First-principles data

the FePtNi2(110) surface (space group Imma) (4.2 Å film) was studied in BLYP, where its total magnetic moment per atom equals 1.2 μB/atom.
An atomically thin sheet of ordered MnSe0.75Te0.25 (space group Amm2) (1 layer) was studied in DFT (LDA), where its total magnetic moment per atom equals 0.7 μB/atom.
cobalt(II) fluoride (space group P42/mnm) was studied in PBE+U, where its total magnetic moment per atom equals 1.0 μB/atom.
Within DFT-PBEsol, FeCoNi (space group P3m1) is found to have a total magnetic moment per atom of 1.6 μB/atom. In experiments on Fe0.3333Co0.3333Ni0.3333 (alloy, Fm-3m), the saturation moment per atom is 1.7 μB (5 K, SQUID magnetometry).
Within optB86b-vdW, the Cu2Sb-type manganese aluminum germanide(100) surface (9.6 Å film) is found to have a total magnetic moment per atom of 0.7 μB/atom.
Within AM05, the FeNi2(110) surface (space group I4/mmm) (7.1 Å film) is found to have a total magnetic moment per atom of 1.4 μB/atom.
Within LDA (VWN), the (110) surface of CoNi (space group P4/mmm) (5.2 Å film) is found to have a total magnetic moment per atom of 1.2 μB/atom.
An atomically thin sheet of NiO8ICl (space group R3) (1 layer) was studied in PBE0, where its total magnetic moment per atom equals 0.2 μB/atom.